First-principles data

crystal, symmetry, case, functional, remark, result, experiment
orthorhombic TlPbI₃, "Cmcm, No. 63", +2.4% equibiaxial strain in (001), LAK, -, electron effective mass 0.41 m_0, -
Ir2Cu2Al3, I4mm, -, DFT-r2SCAN, -, theoretical energy gap 0.00 eV, -
hexagonal MnAl₆Ge₂, "P6̄2m, No. 189", -, DFT-PBEsol, without LO-TO splitting, ω_max(Γ) 327 cm⁻¹, -
rhombohedral CsLuCl₂Br₂, "R3m, No. 160", -, HSE06@PBE, -, theoretical E_g (direct) 5.902 eV, -
Re3Si, Fm-3m, -, DFT-HSE06, -, C44 63.42 GPa; ν_H 0.411; polycrystalline longitudinal sound velocity 5.009 km/s; v_t (polycrystal) 1.945 km/s; θ_D from the mean sound velocity 273.1 K, -
monoclinic O₂BrF, "Cc, No. 9", -, rev-vdW-DF2, doubtful: two programs disagree under rev-vdW-DF2, atomic volume 16.2 Å3/atom, -
tetragonal Ba₃NaMg₄, "P4/mmm, No. 123", -, HSE12s, -, density of electronic states g(E) within roughly 0.2 eV on either side of the Fermi level 0.727 states/eV per atom, -
Sc4Pt2PdCu, R-3m, -, PET-OMat-S (machine-learned potential), -, E_f -0.94 eV atom⁻¹, -
ScInO3, P63/mmc, -, DFT-PBEsol, -, lowest zone-centre optic mode frequency (negative when imaginary) 69.32 cm⁻¹; average high-frequency dielectric constant 4.681; directionally averaged long-wavelength refractive index 2.163; birefringence n_∥ − n_⊥ relative to the optic axis -0.015, -
33R-SiC, R3m, -, MEAM (force field), -, atomic volume 10.4 Å3/atom, SiC (P3m1): volume 10.34 Å³/atom (diffraction)
tetragonal UPd₂Ge₂, "I4/mmm, No. 139", -, MACE-MPA-0 (machine-learned potential), -, atomic volume 18.4 Å3/atom, -
cubic ordered Hf₀.₅Zr₀.₅Co₂, "F4̄3m, No. 216", -, DFT-PBEsol, without LO-TO splitting, ω_max(Γ) 321 cm⁻¹, -